{"formula": "Li2Ni3RuO8(20-1) surface", "sg": "#12", "xc": "learned potential, on a structure that it relaxed and DFT didn't", "MLIP adsorption energy E_ads of H at the MLIP-relaxed geometry [eV]": -1.89, "MLIP adsorption energy E_ads of O at the MLIP-relaxed geometry [eV]": 2.77, "MLIP adsorption energy of OH (MLIP-relaxed structure) [eV]": 0.40, "MLIP adsorption energy of OOH (MLIP-relaxed structure) [eV]": 3.74}
{"formula": "Rb2CrSe2", "sg": "#72", "xc": "r²SCAN", "theoretical Eg [eV]": 0.7}
{"formula": "RbAgMnO3", "sg": "P21/m", "xc": "r2SCAN+U", "maximum magnetic moment on an individual atom [μB]": 2.60, "μ_0M_s [T]": 0.00, "energy gain of the FM state over the most stable alternative spin configuration [meV per magnetic atom]": -68}
{"formula": "KCr(CO3)2", "sg": "R-3", "xc": "r²SCAN", "volume [Å3/atom]": 12}
{"formula": "Ti2Co3Si", "sg": "P63/mmc", "xc": "r²SCAN", "formation enthalpy [eV/atom]": -0.5}
{"formula": "TlCN", "sg": "#160", "xc": "r2SCAN+rVV10", "ρ [g cm⁻³]": 6.57, "energy above the convex hull of competing phases [meV/atom]": 385, "cohesive energy per atom [eV/atom]": 4.58, "expt.": "TlCN (CsCl type, Pm-3m): density = 5.96 g/cm³"}
{"formula": "Na2BaSnTe4", "sg": "I-42m", "xc": "HSEsol", "volume [Å3/atom]": 33}
{"formula": "KLu(CO3)2", "sg": "C2/c", "xc": "r2SCAN+rVV10", "formation enthalpy [eV/atom]": -2.3}
{"formula": "Re2NiIr3", "sg": "#189", "xc": "r²SCAN", "net magnetization [Bohr magnetons per atom]": 0.0}
{"formula": "Cs2Mn3S4", "sg": "#72", "xc": "PBEsol+DMFT at 600 K, paramagnetic", "largest unscreened (instantaneous) local moment along one axis within DMFT [μB]": 4.76, "largest long-lived local moment along one axis in paramagnetic DMFT [μB]": 4.7, "theoretical energy gap of the paramagnetic state from dynamical mean-field theory [eV]": 3.0}
{"formula": "Sb2OCl8", "sg": "#1", "xc": "r2SCAN+D4", "volume [Å3/atom]": 27}
{"formula": "Tl2PtF6", "sg": "#225", "xc": "r²SCAN", "theoretical Eg [eV]": 2.8}
{"formula": "C6H3N2Cl", "sg": "#1", "xc": "r2SCAN+D4", "net magnetization [Bohr magnetons per atom]": 0.0}
{"formula": "GdNi3B", "sg": "#221", "xc": "r²SCAN", "net magnetization [Bohr magnetons per atom]": 1.6}
{"formula": "BiAlO3", "sg": "#57", "xc": "r²SCAN", "formation enthalpy [eV/atom]": -2.3}
{"formula": "CaMg5P4", "sg": "#164", "xc": "r²SCAN", "ρ [g cm⁻³]": 2.31, "energy above the convex hull of competing phases [meV/atom]": 21, "cohesive energy per atom [eV/atom]": 3.38}
{"formula": "Cs2ZrF6", "sg": "#225", "xc": "GW (G0W0 from r2SCAN)", "theoretical Eg [eV]": 11.4}
{"formula": "Fe3RhF12", "sg": "#167", "xc": "r2SCAN+U", "ρ [g cm⁻³]": 4.19, "energy above the convex hull of competing phases [meV/atom]": 12}
{"formula": "K3Au3Sb2", "sg": "#166", "xc": "HSE", "theoretical Eg [eV]": 1.5}
{"formula": "Na4FeO4", "sg": "#2", "xc": "r²SCAN", "volume [Å3/atom]": 13, "expt.": "volume = 13.48 Å³/atom (diffraction)"}
{"formula": "KNbS2", "sg": "#194", "xc": "HSE", "theoretical Eg [eV]": 1.2}
{"formula": "Co2AsO6", "sg": "#58", "xc": "r2SCAN+U", "net magnetization [Bohr magnetons per atom]": 0.1}
{"formula": "KTlCuFeS3", "sg": "#13", "xc": "r²SCAN", "formation enthalpy [eV/atom]": -0.6}
{"formula": "BaPa2O6", "sg": "#71", "xc": "r²SCAN", "volume [Å3/atom]": 14}
{"formula": "NbAsTe", "sg": "#71", "xc": "r2SCAN+rVV10", "net magnetization [Bohr magnetons per atom]": 0.0}
{"formula": "BaPbO2", "sg": "#9", "xc": "r²SCAN", "phonon frequency with the largest IR intensity [cm^-1]": 341, "integrated intensity of the strongest infrared band [km/mol per formula unit]": 717, "total integrated infrared absorption intensity per unit volume [km/mol per Å³]": 38.25, "fraction of the total IR intensity in the strongest line [%]": 23, "ω_max(Γ) without LO-TO splitting [cm^-1]": 454}
{"formula": "Lu3TaO7", "sg": "P-1", "xc": "r2SCANh", "formation enthalpy [eV/atom]": -3.7}
{"formula": "PdPt2S6", "sg": "#2", "xc": "HSE06+D3", "net magnetization [Bohr magnetons per atom]": 0.0}
{"formula": "Rb2MnCl4", "sg": "#139", "xc": "r2SCAN+U fit to orders", "magnon bandwidth from energy mapping [meV]": 11, "θCW (fit to energies of magnetic configurations) [K]": -119, "spin-wave velocity vsw from exchange constants fitted to different magnetic orders [km s⁻¹]": 6.1, "mean-field Néel temperature T_N from energy mapping [K]": 109}
{"formula": "Li4TlRuO6", "sg": "#5", "xc": "r²SCAN", "maximum magnetic moment on an individual atom [μB]": 1.59, "μ_0M_s [T]": 0.00, "energy gain of the FM state over the most stable alternative spin configuration [meV per magnetic atom]": -42.5}
{"formula": "LuTeF7", "sg": "#2", "xc": "r2SCAN+D4", "ρ [g cm⁻³]": 5.68}
{"formula": "PdPtAu", "sg": "#129", "xc": "r²SCAN", "theoretical Eg [eV]": 0.0}